DFT results

1. orthorhombic SnSi3C2Ge2 in Pmm2: DFT (r2SCAN) average volume per atom 16.5 Å³ per atom
2. NaCl-type tin selenide: DFT (r2SCAN) average volume per atom 27.3 Å³ per atom [expt.: volume 27.27 Å³/atom (diffraction)]
3. rhombohedral Mg2Sn2As3 in R3m, -3% biaxial strain in the (10-10) plane, other dimensions held: DFT (PBE) average distance from each atom to its closest neighbor 2.712 angstrom, minimum distance from Mg to its nearest neighbors 2.624 angstrom, longest Mg bond length in the first coordination shell 2.888 angstrom
4. orthorhombic CaCo2O4 in Pnma: PET-OMat-S (machine-learned potential) average volume per atom 9.6 Å³ per atom